Computed values

| Formula | Space group | System | Method | Result | experiment |
|---|---|---|---|---|---|
| C49 titanium disilicide | Cmcm, #63 | - | DFT-HSE06 | atomic volume 14.0 Å3/atom | TiSi2 (Fddd): volume = 14.14 Å³/atom (diffraction) |
| Mn2CoGe | P4/mmm | +3% biaxial strain in the (001) plane | rVV10 | atomic orbital magnetic moment (most magnetic element) 0.017 Bohr magnetons; E$_{strained}$ − E$_{unstrained}$ 16.78 meV atom⁻¹; mean in-plane stress (negative in compression) 6.639 GPa | - |
| ZrMnIr | Imma, #74 | - | PET-OMat-S (machine-learned potential) | atomic volume 15.9 Å3/atom | - |
| ZrIrSb | P-62m | - | PET-MAD-S 1.6 (machine-learned potential) | Hill shear modulus 45.52 GPa; VRH Young's modulus 125.0 GPa; single-crystal elastic constant C11 225.4 GPa; single-crystal elastic constant C12 162.3 GPa; single-crystal elastic constant C13 124.2 GPa; single-crystal elastic constant C33 218.3 GPa | - |
| BaIrPb | P4/nmm, #129 | at 8 GPa | DFT-PBEsol | atomic volume 24.9 Å3/atom | - |
| LiO$_{3}$ (lithium ozonide) | Imm2, #44 | +2.4% shear strain between [010] and [100] | PET-MAD-S 1.6 (machine-learned potential) | E$_{strained}$ − E$_{unstrained}$ 0.411 meV atom⁻¹; shear stress 0.593 GPa | - |
| MgCd$_{2}$SSe$_{2}$ | Imm2, #44 | - | DFT-r2SCAN | atomic volume 26.7 Å3/atom | - |
| WPt$_{2}$S$_{4}$Te$_{2}$ | C2/m, #12 | - | DFT-r2SCAN | average distance from the W site to its 6 nearest neighbors 2.631 Å | - |
| C$_{12}$H$_{10}$Br$_{2}$ZnN$_{2}$O$_{4}$ | P$\bar{1}$, #2 | - | MACE-MPA-0+D3(BJ) (machine-learned potential) | atomic volume 11.5 Å3/atom | - |
| GaSe$_{2}$ | P1, #1 | - | DFT-HSE06 | K$_{0}$ 20 GPa | - |
| KAgO2 | Pmmm | - | DFT-HSE06 | longest O–neighbour distance in the first coordination sphere 1.993 Å | - |
| hydrogen bromide phase III | Cmc2$_{1}$, #36 | -2.4% biaxial strain in the (001) plane | r2SCAN+D3(BJ) | lattice constant b 5.118 Å; mass per unit volume 3.161 g/cc; mean distance to the closest neighbouring atom 1.450 Å; minimum first-shell distance around Br 1.450 Å; longest Br–neighbour distance in the first coordination sphere 1.450 Å; lattice strain Δd/d$_{0}$ of the (001) planes 1.588 % | HBr (Cmc21): a = 6.12, b = 5.44, c = 5.614 Å (diffraction, on the paper's own axes); unstrained HBr (cubic, Fm-3m): density = 2.78 g/cm³ (100 K) |